With PBEsol, we obtain for a (100) slab of Ga3Zr (about 10 Å thick, with Cd for the outermost Ga) a mean nearest-neighbour distance of 2.795 angstrom, an out-of-plane distance between the outermost atoms of 8.480 angstrom and a separation between a replacement atom and the closest atom in the rest of the thin film of 3.001 angstrom. With SevenNet-l3i5 (machine-learned potential), we obtain for monoclinic AlSc3In2N6 in Cm a compression modulus of 122 GPa. Calculations on substitutional Si on the C site (next to 6 W) in trigonal W3TiC2N2 in P3m1 (1 in 8) with PBE (remark: doubtful: it includes the strain energy of another functional's geometry) yield a substitutional energy of 3.5 eV. Calculations on substitutional Ge on the C site (next to 6 Ta) in monoclinic TiTa2C3 in C2/m (under -0.75% of biaxial strain in the (11-20) plane ({110} on the underlying cubic axes), 1 in 12) with SevenNet-l3i5 (machine-learned potential) yield a substitutional energy of 3.6 eV. With PBEsol, we obtain for a neutral Ru-on-Se antisite in orthorhombic RuSeTe in Pmn21 (24-atom cell) a total spin moment ms of the cell of 1.999 Bohr magnetons and a max. atomic spin moment ms of 1.111 Bohr magnetons. Calculations on the (110) facet of B2 CdAg (9.4 Å film) with PW91 yield an E_vac − EF of 4.2 eV. With PBE+D3(BJ), we obtain for the (11-20) facet of trigonal ordered Al0.5Ga0.5As in P3m1 (12.0 Å film) an E_vac − E_VBM of 5.1 eV. Calculations on substitutional Zr on the Ti site in orthorhombic ordered TiGa0.25Al0.75 in Pmmm (1 in 16) with r²SCAN yield a density of states within about 0.4 eV of the Fermi energy of 0.747 states/eV per atom. With r²SCAN, we obtain for the (110) facet of monoclinic CrWSi4 in C2/m (11.6 Å film) (remark: doubtful) a calculated Eg of 0.0 eV. With PBE, we obtain for an atomically thin sheet of NbS2 an E_vac − EF of 6.1 eV. In the lab, Ag (Fm-3m) shows a volume of 16.87 Å³/atom (diffraction). With EAM (force field), we obtain for Ag in R-3m an atomic volume of 17 Å³ per atom. With MACE-MPA-0 (machine-learned potential), we obtain for orthorhombic SnHfIn2Cu2O8 in Imm2 (remark: doubtful: the cell and its end members may not have kept one structure) a ΔE_mix vs. Imma CuInSnO4 and Imma CuInHfO4 of 55.08 meV atom⁻¹. Calculations on a (11-20) slab of BAlN2 (about 9 Å thick (on the ordered crystal's own axes), with Sb for the outermost Al) with PBE0@PBE yield a calculated minimum direct energy gap of 5.116 eV. Calculations on the (111) surface of HfRh3 in Pm-3m (9.1 Å film) with PBE yield an E_surf of 2.1 J m⁻². With PBEsol, we obtain for hexagonal CrZrN2 in P-6m2 a density of states within about 0.4 eV of the Fermi energy of 0.625 states/eV per atom, a DOS spin polarization near EF of 37.13 % and a max. atomic spin moment ms of 1.646 Bohr magnetons. With r²SCAN, we obtain for rhombohedral In2Zn2CdO6 in R3m a calculated widest band gap in the vicinity of the Fermi level of 0.876 eV and a calculated ε(lowest unoccupied) − ε(highest occupied) of 0.876 eV. Calculations on the (11-20) surface of Cd3S2Te in P-3m1 (6.0 Å film) with rev-vdW-DF2 yield a density of states within about 0.2 eV of the Fermi energy of 0.469 states/eV per atom. Experimentally, CuInS2 (I-42d) has an ionisation energy of 5.05 eV. Calculations on the (110) surface of chalcopyrite CuInS2 in I-42d (5.8 Å film) with LDA yield an E_vac − E_VBM of 5.3 eV. With r2SCAN+rVV10, we obtain for an atomically thin sheet of tetragonal CdCl2 in P-4m2 (2 layers) (remark: doubtful: the cell may not be fully relaxed) a cleaving energy of 0.2 J m⁻². Calculations on trigonal Ga3InAs2Sb2 in P3m1 with r2SCAN+D3(BJ) (remark: doubtful: it includes the strain energy of another functional's geometry) yield a formation energy per atom of -0.2 eV atom⁻¹. Calculations on monoclinic AlGaIn2P2As2 in Pm with PBE yield a calculated Eg of 0.5 eV. With PBE, we obtain for the (11-20) facet of CuPt-ordered In0.5Ga0.5Sb in R3m (6.8 Å film) a conduction band minimum below the vacuum level of 4.4 eV. With r²SCAN, we obtain for the (11-20) surface of AgCrS2 in R3m (7.1 Å film) a conduction band minimum below the vacuum level of 4.9 eV. With LDA, we obtain for substitutional Sb on the vanadium site in rutile VO2 (1 in 8) a density of states within about 0.4 eV of the Fermi energy of 0.557 states/eV per atom.